DFT results

Formula, Space group, System, Functional, Remark, Result, experiment
Remeika phase Co4La3Sn13, -, "point defect Zn_Sn (12-fold site), 1 in every 26 substituted", PBEsol, -, lattice constant a 9.526 Å; mean distance from the doped site to its 12 nearest neighbours 3.217 Å; change in volume per atom -0.701 %, -
ordered PtGe0.375Si0.625, Pm, "point defect Bi_Ge (next to 2 Ge and 6 Pt), 1 in every 6 substituted", r²SCAN, -, lattice constant a 5.723 Å; lattice constant b 7.325 Å; lattice constant c 6.131 Å; mean distance from the doped site to its 8 nearest neighbours 2.866 Å; change in volume per atom 2.885 %, -
zinc hexafluorostannate, Pm, "point defect Hf_Sn, 1 in every 4 substituted", PBE, -, lattice constant a 4.204 Å; lattice constant b 5.704 Å; lattice constant c 5.060 Å; mean distance from the doped site to its 6 nearest neighbours 2.034 Å; change in volume per atom 0.359 %, -
HfO8Si2Zr, I-4, -, PBEsol, -, lattice constant a 4.728 Å; lattice constant c 10.44 Å, -
Ag2AsBrIn2, Pmn2_1, -, PBEsol, -, lattice constant a 4.381 Å; lattice constant b 9.454 Å; lattice constant c 7.122 Å, -
V3As2Se3, P-62m, "Te substituting for As, 1 in 6", PBEsol, not the ground state, lattice constant a 7.041 Å; lattice constant c 3.272 Å; mean distance from the doped site to its 6 nearest neighbours 2.834 Å; change in volume per atom 3.157 %, -
silver(I) nitrite, Imm2, -, PBE+D3(BJ), -, lattice constant a 3.318 Å; lattice constant b 6.632 Å; lattice constant c 5.091 Å; density 4.561 g/cm³; mean distance to the nearest neighbour 1.499 Å; mean spacing of the layers 3.316 Å, "a = 3.528, b = 6.172, c = 5.181 Å (diffraction, on the paper's own axes), density 4.453 g/cm³"
lanthanum yttriate, P2/m, -, PBEsol, -, lattice constant a 5.928 Å; lattice constant b 3.793 Å; lattice constant c 6.526 Å; density 6.242 g/cm³; mean distance to the nearest neighbour 2.298 Å; β of the conventional cell 90.65 °, -
ordered AlAs0.5Sb0.5, Cm, "point defect Ge_Al (site 5 of 6), 4.17% Ge doping", PBE, -, lattice constant a 22.10 Å; lattice constant b 4.223 Å; lattice constant c 7.319 Å; mean distance from the doped site to its 4 nearest neighbours 2.667 Å; change in volume per atom 0.377 %, -
ordered Hf0.5Zr0.5S2, P-3m1, "point defect I_S (site 3 of 4), 1 in every 24 substituted", PBE+D3(BJ), -, lattice constant a 3.619 Å; lattice constant c 23.38 Å; mean distance from the doped site to its 3 nearest neighbours 2.971 Å; change in volume per atom 2.083 %, -
Bi2MnTe4, R-3m, -, PBE+D3(BJ), -, lattice constant a 4.280 Å; lattice constant c 40.39 Å, "a = 4.324, c = 40.888 Å (295 K, X-ray powder diffraction)"
anhydrous magnesium chloride, -, freestanding sheet, r²SCAN, -, lattice constant a 3.608 Å; lattice constant b 6.234 Å; mean distance to the nearest neighbour 2.447 Å; height between the outermost atoms 3.532 Å; mean distance from Cl to its 2 nearest neighbours 2.492 Å, -
AlIn3N6Sc2, C2/m, -, LDA, -, lattice constant a 5.479 Å; lattice constant b 9.511 Å; lattice constant c 5.426 Å; density 6.796 g/cm³; mean distance to the nearest neighbour 2.157 Å; β of the conventional cell 109.5 °, -
ordered Ga0.25Al0.75As, P-3m1, "point defect Si_Al (site 2 of 2), 1 in every 12 substituted", PBEsol, -, lattice constant a 3.725 Å; lattice constant c 12.14 Å; mean distance from the doped site to its 6 nearest neighbours 2.585 Å; change in volume per atom -0.178 %, -
RuRh2Co3, P3m1, -, PBE, -, lattice constant a 2.649 Å; lattice constant c 12.45 Å, -
ZnSiCS, R3m, "P substituting for C, 1 in 7", PBE, -, lattice constant a 3.559 Å; lattice constant c 18.84 Å; mean distance from the doped site to its nearest neighbour 2.146 Å; change in volume per atom 3.678 %, -
3R-copper aluminum dioxide, -, "point defect Cd_Cu, 1 in every 7 substituted", r²SCAN, -, lattice constant a 2.850 Å; lattice constant c 17.35 Å; mean distance from the doped site to its 2 nearest neighbours 2.146 Å; change in volume per atom 2.741 %, -
lanthanum oxytelluride, I4/mmm, -, PBE, -, lattice constant a 4.143 Å; lattice constant c 13.21 Å; density 6.406 g/cm³; mean distance to the nearest neighbour 2.637 Å; shortest distance between two atoms 2.395 Å, "a = 4.113, c = 13.08 Å (diffraction)"
calcium difluoride, -, "(010)-oriented film, thickness t ≈ 8 Å", PBE, -, lattice constant a 3.539 Å; lattice constant b 5.982 Å; mean distance to the nearest neighbour 2.242 Å; height between the outermost atoms 7.022 Å, -
MoReS2Te2, Imm2, "Nb substituting for Mo, 1 in 4", r²SCAN, -, lattice constant a 7.008 Å; lattice constant b 7.413 Å; lattice constant c 10.36 Å; mean distance from the doped site to its 3 nearest neighbours 2.380 Å; change in volume per atom 1.138 %, -
Co3IrSi4, R3, -, PBE, -, lattice constant a 6.414 Å; lattice constant c 7.876 Å, -
MoS2Te2W, P3m1, "point defect Fe_W, 1 in every 4 substituted", rev-vdW-DF2, -, lattice constant a 3.352 Å; lattice constant c 13.21 Å; mean distance from the doped site to its 6 nearest neighbours 2.510 Å; change in volume per atom -0.243 %, -
AlAs2Ga3P2, Pm, "point defect Si_Ga (site 3 of 3), +1.6% biaxial strain in the (001) plane (indexed on the ordered cell), 8.33% Si doping", PBE, -, lattice constant a 5.703 Å; lattice constant b 4.040 Å; lattice constant c 7.855 Å; mean distance from the doped site to its 4 nearest neighbours 2.357 Å; change in volume per atom -0.567 %, -
diindium trioxide, R3m, "point defect Pb_In (5-fold site), 1 in every 14 substituted", r²SCAN, -, lattice constant a 3.529 Å; lattice constant c 18.94 Å; mean distance from the doped site to its 5 nearest neighbours 2.143 Å; change in volume per atom 1.457 %, -